At the scalar-relativistic r2SCAN level, the hydrogen–scandium neutral-atom pair in isolation (lowest state identified, negative values mean the scandium end is negative) shows a dipole moment (0.6 Å apart) of 1.25 D, a dipole moment (0.7 Å apart) of 1.44 D, a dipole moment (0.8 Å apart) of 1.50 D, a dipole moment (0.9 Å apart) of 1.42 D, a dipole moment (1 Å apart) of 1.25 D and a dipole moment (1.1 Å apart) of 1.08 D.
According to rev-vdW-DF2, Co2Zn11 in I-43m, #217 has a volume of 13.6 Å³/atom. Experimentally, it has a volume of 13.86 Å³/atom (296 K, diffraction).
At the PBEsol ΔSCF on r2SCAN+rVV10 geometries level, a C atom (in C12H31N4W; bonded to 3 H and N; 0.9 Å above the adsorbate-free surface's top heavy atom) of reacted W(NtBu)2(NMe2)2 (turned into C12H31N4W (with H from the slab, on O)) on OH-terminated amorphous Al2O3 (7.2 OH nm⁻²) (adsorbate coverage of 0.45 per nm²) (remark: its lab check passed, but had no case like this; one small patch, and a learned potential made the glass; the surface is metastable, as it has a lower form; other products may be lower) shows a core-level C 1s binding energy (from the vacuum level of the adsorbate-free surface, calibrated to one measured line) of 291.41 eV.
At the r2SCAN + SOC + Boltzmann transport with a constant relaxation time level, Sc4Ir7Si6 in Im-3m (r2SCAN structure) (remark: the same calculation in r2SCAN missed its lab check on Hall coefficients for a constant mean free path; the mean Hall coefficient's sign depends on the scattering that is assumed) shows an ordinary weak-field Hall coefficient at 295 K (negative if electron-like) of -2.34 ×10⁻¹⁰ m³/C.
At the DFT (r2SCAN) level, an In atom (bonded to 6 O; 2.68 Å from the defect) at interstitial H (charge -1; as a hydroxyl; nearest metals Ga at 2.3 Å, Zn at 2.5 Å, In at 2.7 Å, In at 2.8 Å and Zn at 2.8 Å) in amorphous phase of In-Ga-Zn-O with 2:1:1 cation stoichiometry (remark: such values missed their lab check, which had only other elements; a learned potential made the glass; it may ionize in a larger cell; metals trap two of the electrons, and in HSE06 such forms are almost never as stable as charge +1; includes a lasting rearrangement of the glass) shows a quadrupole coupling C_Q of ¹¹⁵In of 142 MHz and a field-gradient asymmetry η of 0.55.
At the vdW-DF2 level, ZrCp(NMe2)3 adsorbed on bare Ni(111) (non-dissociative adsorption, θ = 1.20 nm⁻²) shows a shortest bond from adsorbate N to surface Ni of 2.15 Å.
At the LC-ωPBE + transition-state theory with a kT/h prefactor level, a near-interface Si dangling-bond defect backed by one N and two C at nitrided SiO2 on 4H-SiC(11-20) (0.6 Å into the 4H-SiC from interface 2, total charge 0, reaction: Si• + NH3 → Si-NH2 + H) (remark: one path at one site in one model; the bonds that change differ from those named; an end point may not be fully relaxed; not checked against measurements) shows a log10 of the zero-point-corrected forward rate per second (at 125 °C) of -5.7, a log10 of the zero-point-corrected forward rate per second (at 400 °C) of 2.2, a log10 of the zero-point-corrected reverse rate per second (at 125 °C) of 2.8 and a log10 of the zero-point-corrected reverse rate per second (at 400 °C) of 7.1.
According to ωB97M(2)//PBE0-D3(BJ), the gas-phase reaction Se(SiMe3)2 → Se(SiMe3) + SiMe3 has a bond dissociation enthalpy at 298 K of 352.9 kJ/mol.